Calculated properties

HfMoWN3 [Imm2], at 2.5 GPa / PBEsol+DMFT / largest long-lived d-shell local moment in the paramagnetic state 0.169 μ_B / largest unscreened (instantaneous) d-shell local moment 1.678 μ_B / mass enhancement factor 1.089
Cs4RuO4 [C2/m] / rMS-RPBEl / calculated energy gap 0.54 eV
RbScS2 [P63/mmc] / DFT-LDA / hole effective mass (harmonic mean over directions) 0.542 mₑ
trigonal HfCrCN [P3m1, No. 156] / MACE-MPA-0 (machine-learned potential) (remark: not the ground state) / minimum optical phonon frequency ω_min at the Γ point (imaginary modes negative) 48.26 cm^-1
tetragonal triuranium silicide (U₃Si) [I4/mcm, No. 140] / HSE06 hybrid DFT / DOS within ~0.2 eV of EF 1.023 states/eV per atom
Ta3PdPt2 [P4/mmm] / rVV10 (remark: doubtful: it includes the strain energy of another functional's geometry) / enthalpy of formation -0.45 eV per atom
trigonal ScGeIO₆ [P312, No. 149] / DFT (PBEsol) (remark: doubtful: two programs disagree under PBEsol) / enthalpy of formation -1.29 eV per atom
Sn2Cd2Se3Te [C2/m] / r2SCAN meta-GGA / enthalpy of formation -0.46 eV per atom
trigonal La₂STeH₂ [P-3m1, No. 164], +2% uniaxial strain along [1-100] / PET-MAD-S 1.6+D3(BJ) (machine-learned potential) / cell volume per atom 20.4 Å3/atom
triclinic C₄H₆N₄O₃Se₂ [P-1, No. 2] / rVV10 / electron effective mass 2.53 mₑ
α′-Ag3In [Pm-3m], +3.6% uniaxial strain along [111] / r2SCAN meta-GGA / unit-cell parameter a 4.213 angstrom / calculated density 9.750 g cm⁻³ / mean NN distance 2.933 angstrom / shortest Ag–X distance (X in the first shell) 2.933 angstrom / first-shell Ag bond distance (max.) 3.024 angstrom / avg. transverse strain εT -0.927 %; vs experimental value: unstrained Ag3In (Pm-3m): a = 4.144 Å (diffraction)
rhombohedral Au₂AlInO₄ [R-3m, No. 166], on the lattice of Au2AlGaO4 / rev-vdW-DF2 / DOS within ~0.2 eV of EF 0.074 states/eV per atom
Co5Pt4Ni [P3m1] / EAM (force field) / cell volume per atom 12.6 Å3/atom
orthorhombic ZrMo₅ [Cmmm, No. 65] / PET-OMat-S (machine-learned potential) / bulk modulus 210 GPa
trigonal Ti₂Zr₂S₇Se [P3m1, No. 156] / r²SCAN+D3(BJ) / strong optical absorption onset E_onset at 10 μm⁻¹ 1.438 eV / power reflection coefficient at 589 nm 42.25 % / n(589 nm) 3.745 / absorption index k at 589 nm 1.850 / n(193 nm) 1.825 / absorption index k at 193 nm 1.891
tetragonal AgCuAlInS₄ [I-4, No. 82] / MACE-MPA-0 (machine-learned potential) / elastic modulus C44 28.36 GPa / νH 0.353 / longitudinal sound velocity vl (polycrystalline) 4.647 km s⁻¹ / polycrystalline transverse sound velocity 2.213 km s⁻¹ / Debye temperature ΘD from the average sound velocity 265.3 K